DFT results

Formula  Space group  Theory  Longitudinal speed of sound [km/s]  Transverse speed of sound [km/s]  Debye temperature [K]  measured
B20 FeGe  P213  RPBE  5.45  3.05  429  Debye temperature 390 K (cubic B20, single crystal, calorimetric, low-temperature specific heat)
spinel manganese thiochromite  -  revPBE  5.75  3.03  378  -
fluorite-type strontium fluoride  -  SCAN  5.50  2.94  388  longitudinal speed of sound 5.435 km/s (fluorite), transverse speed of sound 2.852 km/s (260 K, Hill average of single-crystal elastic constants), Debye temperature 378 K (cubic, single crystal)